compound & space group & system & theory & calculated band gap [eV] & experimental value \\
\hline
ScMnPt$_2$ & No. 139 & - & DFT (r2SCAN) & 0.00 & - \\
Ag$_2$Al(110) & No. 15 & 8.2 Å thick film & TM & 0.00 & - \\
CdHg2Se2Te & Cmc21 & (110) surface, 6.6 Å film & sX-LDA & 1.79 & - \\
ordered Mg$_{0.75}$Zn$_{0.25}$O(100) & No. 44 & 5.2 Å thick film & vdW-DF-C09 & 2.50 & - \\
CoAsO$_4$(110) & No. 74 & 8.0 Å thick film & HSE12 & 4.19 & - \\
YHfNi & No. 129 & - & DFT (r2SCAN) & 0.00 & - \\
L21 TaCo$_2$Al(110) & - & 4.2 Å thick film & hybrid DFT (HSE06) & 0.00 & - \\
TaMoSi(010) & No. 46 & 12.0 Å thick film & HISS & 0.00 & - \\
V$_3$C(100) & No. 59 & 10.4 Å thick film & DFT (r2SCAN) & 0.00 & - \\
Nb$_2$V$_3$Fe(10$\bar{1}$0) & No. 194 & 12.9 Å thick film & OFR2 & 0.00 & - \\
IrRh$_2$Zn(100) & No. 119 & 3.8 Å thick film & r2SCAN+SOC & 0.00 & - \\
AgAl$_3$(100) & No. 129 & 8.6 Å thick film & DFT (PBEsol) & 0.00 & - \\
TiNiCu$_2$(010) & No. 11 & 7.5 Å thick film & hybrid DFT (HSE06) & 0.00 & - \\
PdSe(101) & No. 131 & 6.3 Å thick film & PBEsol+DMFT & 0.45 & bulk PdSe (P42/m): band gap = 0.2 eV (thermal gap) \\
Ga6Te3S2 & C2/m & - & DFT (PBEsol) & 0.00 & - \\
In$_3$Ga$_2$As$_2$Sb$_3$(100) & No. 119 & 8.7 Å thick film & r2SCAN+rVV10 & 0.57 & - \\
TaTe$_2$ & No. 187 & freestanding sheet, number of layers: 2 & HSE06+D3(BJ) & 0.00 & bulk TaTe2 (C2/m): band gap = 0 eV (metallic, no gap) \\
Mg$_4$AuCu$_2$Al & No. 12 & - & hybrid DFT (HSE06) & 0.00 & - \\
V$_2$MoCr(110) & No. 123 & 4.2 Å thick film & hybrid DFT (HSE06) & 0.00 & - \\
Mn$_3$Ru$_2$CoAs$_3$(010) & No. 38 & 16.5 Å thick film & DFT (PBEsol) & 0.00 & - \\
Na3Li2RuO4 & C2 & - & HSE03 & 2.73 & - \\
Mg$_2$La$_3$In(110) & No. 123 & 8.3 Å thick film & hybrid DFT (HSE06) & 0.00 & - \\
PoSe$_3$(001) & No. 229 & 17.6 Å thick film & DFT (r2SCAN) & 0.00 & - \\
TiCuAl(11$\bar{2}$0) & No. 187 & 10.5 Å thick film & hybrid DFT (HSE06) & 0.00 & - \\